According to HSE06, ordered Mg0.75Cd0.25Se (space group R-3m) (in the unit cell of Mg3ZnSe4) has a calculated energy gap of 1.97 eV.
At the rev-vdW-DF2 level, intermetallic WPt3 (space group P63/mmc) shows a calculated energy gap of 0.00 eV.
At the GW (G0W0 from r2SCAN) level, InAl3As4 (space group I-42m) shows a calculated energy gap of 2.19 eV.
At the MN12-SX level, the scandium indium yttrium nitride Sc2InYN4 (space group P4mm) shows a calculated energy gap of 1.54 eV.
At the HISS+SOC level, Ti2HgCl4 (space group C2/m) (at 2 GPa) shows a calculated energy gap of 0.43 eV.
According to r2SCAN0, 3R-WS2 (space group R3m) (+0.5% uniaxial strain parallel to [11-20]) has a calculated energy gap of 2.31 eV. In the lab, unstrained WS2 (3R, R3m) shows an optical gap of 2.07 eV.
At the r2SCAN+rVV10 level, α-SnSe (space group Pnma) (-1.6% uniaxial strain parallel to [100]) shows a calculated energy gap of 0.87 eV. Experiment gives unstrained SnSe (Pnma) a band gap of 0.9 eV (indirect).
According to HSE06+D3(BJ), the iron sulfide FeS (space group P4/nmm) (+1% uniaxial strain parallel to [100]) has a calculated energy gap of 0.00 eV. Experimentally, FeS (P-62c) has a band gap of 0.1 eV (p-type).
According to AM05, intermetallic IrRhZnAl (space group F-43m) has a calculated energy gap of 0.00 eV.
At the PBEsol level, the titanium nickel silicide TiNiSi4 (space group R-3m) shows a calculated energy gap of 0.00 eV.
According to PBEsol, CsTaO3 (space group Pm-3m) has a calculated energy gap of 1.78 eV.
At the r2SCAN+SOC level, the lanthanum platinum silicide La2PtSi3 (space group Pmm2) shows a calculated energy gap of 0.00 eV.
According to r²SCAN, NbV3Ni8 (space group Immm) (+1% biaxial strain in the (001) plane, other dimensions held) has a calculated energy gap of 0.00 eV.
At the rVV10 level, Nb2CSe2 (space group R-3m) shows a calculated energy gap of 0.00 eV.
According to HSE06, the yttrium lutetium aluminum oxide Y2LuAlO6 (space group R-3) has a calculated energy gap of 5.85 eV.
At the r²SCAN level, the strontium aluminum arsenide Sr3Al2As4 (space group C2/c) shows a calculated energy gap of 1.54 eV.
According to GW (G0W0 from HSE06), γ-Ge3N4 (-1% uniaxial strain parallel to [001]) has a calculated energy gap of 3.53 eV.
According to HSE06, Ag2Sc4BiAsSe4 (space group C222) has a calculated energy gap of 2.03 eV.
According to HSE06, the strontium lutetium copper sulfide SrLuCuS3 (space group Cmcm) has a calculated energy gap of 2.32 eV.
At the r2SCAN-L level, hcp Sr (space group P63/mmc) shows a calculated energy gap of 0.00 eV. As measured, Sr (Fm-3m) has a band gap of 0 eV (a metal, no gap).
At the LDA level, Sn6SiO8 (space group F-43m) shows a calculated energy gap of 1.49 eV.
According to PBEsol, Sn4SSe3 (space group R-3m) (-2.4% uniaxial strain along [1-100]) has a calculated energy gap of 0.00 eV. As measured, unstrained Sn4SSe3 (alloy, Pnma) has a band gap of 0.99 eV (77 K).
At the HSE06 level, intermetallic MoV5 (space group Cmmm) shows a calculated energy gap of 0.00 eV.
At the DD-RSH-CAM level, intermetallic Sr2Sn (space group Fm-3m) shows a calculated energy gap of 0.94 eV.